Formula  Symmetry  System  Theory  Average volume per atom [Å3/atom]  measured
Ga3AlN4  P3m1  +1% biaxial strain in the (0001) plane  PET-OMat-S (machine-learned potential)  12  -
cobalt nickel silicide CoNi3Si8  C2/m  biaxially strained by -1% in the (100) plane  vdW-DF-C09  13  -
LaSiGeTaO8  I-4m2  biaxially strained by +0.75% in the (100) plane  PET-OMAD-S (machine-learned potential)  12  -
NbMoS3Se  P3m1  -  GFN1-xTB (tight binding)  17  -
SiSn  C2/c  biaxially strained by +1% in the (001) plane  DFT (PBE)  28  -
hafnium tin selenide HfSn3Se8  I-42m  -  SevenNet-l3i5 (machine-learned potential)  26  -
indium aluminum antimonide InAl2Sb3  P3m1  -  PET-OMAD-S (machine-learned potential)  31  -
BaFCl  P4/nmm  -  PBE+D3  23  volume = 23.25 Å³/atom (diffraction)
magnesium zinc hafnium selenide MgZnHfSe4  C2/m  -  DFT (PBE)  24  -
AuIn2  Fm-3m  -1% biaxial strain in the (001) plane  PBEsol+D3(BJ)  22  unstrained AuIn2 (Fm-3m): volume = 22.91 Å³/atom (diffraction)
ZrTiO4  P21/m  +0.75% biaxial strain in the (100) plane  DFT (PBE)  11  -
MgZnSSe  R3m  -  PET-MAD-S 1.6 (machine-learned potential)  23  -
lead cadmium sulfide PbCd2S3  Cc  -2.4% strain applied along the [010] axis  SevenNet-l3i5 (machine-learned potential)  29  -
tin silicide SnSi7  R3  P = 1.5 GPa  DFT (PBEsol)  19  -
AuAlTeSe  Pmm2  at 6 GPa  r²SCAN+D3(BJ)  22  -
cadmium zinc oxide CdZn5O6  P3m1  P = 8 GPa  DFT (PBE)  12  -